Computed values

r²SCAN+rVV10 gives the silver lead tin iodide Ag₂PbSnI₆ (#146) a bulk modulus of 18 GPa.

r²SCAN+U gives perovskite FeTiO3 (Pnma) a bulk modulus of 214 GPa. Experiment gives FeTiO3 (ilmenite, R-3) a bulk modulus of 170 GPa (refined with K' = 8).

r²SCAN predicts that the lanthanum iridium silicide LaIrSi (#198) has a bulk modulus of 118 GPa.

GGA-PBE predicts that the scandium titanium manganese carbide Sc₂TiMnC₄ (#71) has a bulk modulus of 183 GPa.

r²SCAN predicts that WRe2C (P-6m2) has a bulk modulus of 378 GPa.

GGA-PBE gives ordered Ga₀.₅Al₀.₅N (#156) a bulk modulus of 184 GPa.

GGA-PBE predicts that NiAsSe (#198) has a bulk modulus of 102 GPa.

GGA-PBE gives rutile-type ZrO₂ (#136) a bulk modulus of 196 GPa. Experiment gives ZrO2 (P21/c) a bulk modulus of 187 GPa (single crystal, average of single-crystal elastic constants from Brillouin scattering).